With r2SCAN meta-GGA, we obtain for Pd6La2B (space group P4/mmm, No. 123) a net moment of 0.00 μB/atom. Calculations on RhLaAs (space group I4_1md, No. 109) with r2SCAN meta-GGA yield a phonon-limited resistivity at 300 K along the best direction in r2SCAN of 73.29 μΩ cm. With r²SCAN+rVV10, we obtain for NbIrSr2O6 (space group I4/m, No. 87) a density of 7.39 g/cm³, an energy above competing phases of 3 meV/atom and a cohesive energy of 6.21 eV/atom. With r2SCAN meta-GGA, we obtain for Sn5Nb3Cs2Br (space group P-3m1, No. 164) (remark: the magnetic order is undecided) a largest atomic moment of 0.10 μB, a magnetisation of 0.01 T, a size of the spin polarisation at Fermi level of 5 % and a lead of parallel spins over the best other order of 3 meV per magnetic atom. With DFT (PBEsol), we obtain for Pt2PdMg2Na (space group P4/mmm, No. 123) (compare: mixture) a volume in PBEsol of 16.18 Å³ per atom and a formation energy in PBEsol of -0.513 eV per atom. With Boltzmann transport with scattering in proportion to the density of states (r²SCAN's bands fitted to HSE06's, with spin-orbit coupling), we obtain for NbLi3S4 (space group P-43m, No. 215) (temperature: 600, bands: hse06, doping: 21) a Seebeck coefficient with 10²¹ electrons per cm³ at 600 K, with scattering in proportion to the density of states of -141 μV/K and a Seebeck coefficient with 10²¹ holes per cm³ at 600 K, with scattering in proportion to the density of states of 150 μV/K. With r2SCAN meta-GGA, we obtain for YbCdGe (space group P-62m) a net moment of 0.00 μB/atom. With DFT-LDA, we obtain for rock-salt ScS (compare: structure) a volume in LDA of 16.56 Å³ per atom and a formation energy in LDA of -2.104 eV per atom. Experimentally, it has a volume of 17.23 Å³/atom (diffraction) and a formation enthalpy of -413 kJ/mol (NaCl type, 298 K). Calculations on InMgDy (space group P-62m, No. 189) with PBEsol, quasi-harmonic to first order yield a mean linear thermal expansion at 300 K by PBEsol of 13.6 10⁻⁶/K, a mean linear thermal expansion from 300 to 1000 K by PBEsol of 14.1 10⁻⁶/K, a mean Grüneisen parameter at 300 K by PBEsol of 1.47 and a thermal pressure coefficient at 300 K by PBEsol of 2.39 MPa/K. Calculations on delafossite CuInO2 (space group R-3m) with an optimally tuned hybrid (PBE-based, with a spin-orbit correction) yield a theoretical excess of the least direct gap over the band gap, by the optimally tuned hybrid of 0.95 eV. With r2SCAN meta-GGA, we obtain for TlTaO3 (space group Fd-3m) an energy of formation of -2.48 eV/atom. Calculations on CuBaF4 (space group Cmc2_1, No. 36) with r²SCAN+rVV10 yield an energy of formation of -3.08 eV/atom. Calculations on Cs5GeP3 (space group P-62m, No. 189) with r²SCAN+rVV10 yield a net moment of 0.00 μB/atom. Calculations on Rh2TbP2 (space group P4/nmm, No. 129) with r2SCAN meta-GGA yield a density of 8.91 g/cm³, an energy above competing phases of 49 meV/atom and a states at Fermi level of 0.44 per eV per atom. With HSE06 hybrid DFT, we obtain for NaPb2SbS4 (space group Fmm2) a theoretical least direct gap of 1.14 eV. With r2SCAN meta-GGA, we obtain for PtPd2H2 (space group Cmc2_1, No. 36) a net moment of 0.00 μB/atom. Calculations on isoferroplatinum (Pt3Fe) with r2SCAN meta-GGA yield a volume of 14.7 Å³/atom. As measured, Pt3Fe (Pm-3m) has a volume of 14.42 Å³/atom (diffraction). Calculations on HgAg2SI2 (space group Cmc2_1, No. 36) with HSE06 hybrid DFT yield a theoretical band gap of 2.40 eV. With r2SCAN meta-GGA, we obtain for Pt2AcRa (space group P2_1/m, No. 11) a volume of 29.8 Å³/atom. Calculations on Mg2ZnF6 (space group P321) (temperature: 300) with Boltzmann equation in PET-MAD, on a structure that the potential relaxed and DFT didn't yield a share of the lattice thermal conductivity that is tunnelling between modes at 300 K by the Boltzmann equation in a learned potential of 16 %, a share of the heat-carrying phonons' scattering that is by four-phonon collisions at 300 K by the Boltzmann equation in a learned potential of 4 % and a free path beyond which half of the heat is carried at 300 K by the Boltzmann equation in a learned potential of 32.0 nm. Calculations on GaSr2SiC6 (space group P-6m2, No. 187) with r2SCAN meta-GGA yield a net moment of 0.00 μB/atom. With r²SCAN+rVV10, from the Fermi surface, we obtain for SnIn2Pt2Pd (space group Cmmm, No. 65) a mean plasma frequency of 5.50 eV. Calculations on SrPb4(PO4)3(OH) (space group P63) with r2SCAN meta-GGA yield a theoretical band gap of 4.27 eV. Calculations on ZnLi2F4 (space group C2/m, No. 12) with HSE06 hybrid DFT yield a theoretical band gap of 7.55 eV. Calculations on RhMgCaH6 (space group F-43m, No. 216) with r2SCAN meta-GGA yield a volume of 10.7 Å³/atom. With r2SCAN meta-GGA, we obtain for BaNaBN2 (space group Aem2, No. 39) a volume of 17.3 Å³/atom. Calculations on BiMgBaH (space group P3m1, No. 156) with r2SCAN meta-GGA yield a theoretical Kane energy of the transition across the least direct gap of 8.01 eV and a theoretical height of the onset of absorption above the band gap of 0.25 eV. Calculations on AlNa3F6 (space group Fm-3m, No. 225) with HSE06, on the structure from r²SCAN+rVV10, of the electrons alone, at long wavelengths yield a refractive index in HSE06 of 1.338 and a birefringence in HSE06 of 0.000. Experiment gives AlNa3F6 (P21/c) a refractive index of 1.35 (at 5000 nm). Experiment gives AlNa3F6 (cryolite, monoclinic, P21/c) a size of the birefringence of 0.001 (at 589 nm, maximum birefringence). Calculations on HgAg2I4 (space group P2_1, No. 4) with r2SCAN meta-GGA yield an energy of formation of -0.31 eV/atom. Calculations on chalcopyrite SnZnAs2 with r²SCAN+rVV10 with independent particles and HSE06's gap yield an electronic permittivity by independent particles of 12.41, a spread of the onset of absorption between polarisations of 0.00 eV, a limiting solar efficiency of a film 30 nm thick of 8.3 % and an absorption coefficient at 589 nm of 12.18 per μm. As measured, it has an electronic permittivity of 13 (in the basal plane). Calculations on P2O3 (space group Fdd2) with HSE06 hybrid DFT yield a theoretical least direct gap of 5.53 eV, a density of 1.96 g/cm³ and an energy above competing phases of 136 meV/atom. In the lab, P2O3 (monoclinic, P21/m) shows a density of 2.135 g/cm³. Calculations on Ga2CaSiO6 (space group P2_1/c, No. 14) with r2SCAN meta-GGA yield a theoretical band gap of 4.24 eV.